compound & space group & system & functional & remark & work function [eV] & expt. \\
\hline
(0001)-oriented hexagonal chromium disilicide surface & - & 10.5 Å thick film & LAK & - & 4.14 & CrSi2 (P6222): work function 3.7 eV \\
(0001)-oriented hcp scandium surface & - & 20.3 Å thick film & LDA & - & 3.72 & Sc (hcp, P63/mmc): work function 3.5 eV \\
Al$_{5}$Cu & - & (001) thin film, ~13 Å thick ({111} of the parent cubic lattice), outermost Al replaced by Pt & LDA & - & 4.90 & - \\
HfMoCN & P3m1 & (11-20) surface, 4.4 Å film & PBE & - & 3.69 & - \\
(001)-oriented monoclinic nickel diarsenide surface & C2/c & 10.5 Å thick film & PBE & - & 4.84 & - \\
(001)-oriented orthorhombic Mo$_{2}$W surface & Fmmm & 6.7 Å thick film & LDA & - & 4.63 & - \\
(110)-oriented Heusler AlAu$_{2}$Mn surface & - & 4.5 Å thick film & PBE & - & 4.54 & - \\
(110)-oriented tetragonal CoNiPd surface & I4mm & 5.5 Å thick film & PBEsol & - & 4.94 & - \\
half-Heusler TaFeSb & F-43m & (110) surface, 4.2 Å film & r²SCAN & - & 4.16 & - \\
TaWGe2Si2 & - & (100) film, about 8 Å thick (on the ordered crystal's own axes), with Sn for the outermost Ge & PBE & - & 4.52 & - \\
(010)-oriented orthorhombic AuCuSn$_{8}$ surface & C222 & 17.7 Å thick film & PBE & - & 3.99 & - \\
TiSi3C4 & P3m1 & (11-20) surface, 4.7 Å film & PBEsol & - & 4.79 & - \\
(110)-oriented tetragonal CNNbTi surface & P4/mmm & 4.4 Å thick film & PBE & - & 3.06 & - \\
(11$\bar{2}$0)-oriented rhombohedral BaIPZr surface & R3m & 4.1 Å thick film & PBEsol & - & 2.50 & - \\
(10$\bar{1}$0)-oriented rhombohedral LiMg$_{2}$ surface & R32 & 6.3 Å thick film & PBE & - & 3.32 & - \\
CeB6 & Pm-3m & (111) surface, 4.7 Å film & r²SCAN & doubtful & 4.11 & work function 3.44 eV (single crystal, (111) face, 300 K, field-emission retarding potential) \\
(001)-oriented face-centered cubic iridium surface & - & 3.8 Å thick film & PBEsol & - & 5.83 & work function 5.67 eV (fcc, single crystal, (001) face) \\
FeNiP4 & P2/m & (110) surface, 10.0 Å film & PBEsol & doubtful & 5.12 & - \\
SrSi2 & P4332 & (001) surface, 4.9 Å film & r²SCAN & - & 3.33 & - \\
(110)-oriented orthorhombic molybdenum tetraboride surface & Immm & 5.1 Å thick film & PBE & - & 4.93 & - \\
(11$\bar{2}$0)-oriented rhombohedral gallium nitride surface & R$\bar{3}$m & 4.7 Å thick film & LDA & - & 4.51 & GaN (P63mc): work function 4.1 eV \\
orthorhombic MoS$_{4}$Zr & Pmmn & 2D slab, 2-layer & PBE+D3(BJ) & - & 6.14 & - \\
rock-salt AlAs & Fm-3m & (001) surface, 8.0 Å film & PBE+D3(BJ) & - & 4.79 & - \\
hexagonal MoSTe & P6$_{3}$mc & 2D slab, 3-layer & PBE+D3(BJ) & - & 3.29 & - \\
(11$\bar{2}$0)-oriented rhombohedral BeP$_{2}$Si surface & R3m & 5.4 Å thick film & PBEsol & - & 5.57 & - \\
RuCuAl4 & P4/mmm & (101) surface, 6.7 Å film & r²SCAN & - & 4.33 & - \\
Pt2GeSi & - & (100) film, about 7 Å thick (on the ordered crystal's own axes), with Pb for the outermost Ge & PBEsol & - & 4.42 & - \\
(100)-oriented tetragonal AuZr$_{2}$ surface & I4/mmm & 8.3 Å thick film & PBE & - & 3.45 & - \\
Pt2AgCu3 & Amm2 & (010) surface, 5.5 Å film & PBEsol & - & 4.98 & - \\
(100)-oriented monoclinic ordered W$_{0.5}$Mo$_{0.5}$GeSi surface & C2/m & 8.1 Å thick film & BLYP & - & 4.03 & - \\
(100)-oriented monoclinic MoN$_{6}$Ti$_{5}$ surface & C2/m & 13.4 Å thick film & PBEsol & - & 3.43 & - \\
(10$\bar{1}$0)-oriented trigonal As$_{2}$MoNb surface & P$\bar{3}$m1 & 8.6 Å thick film & RPBE & - & 4.45 & - \\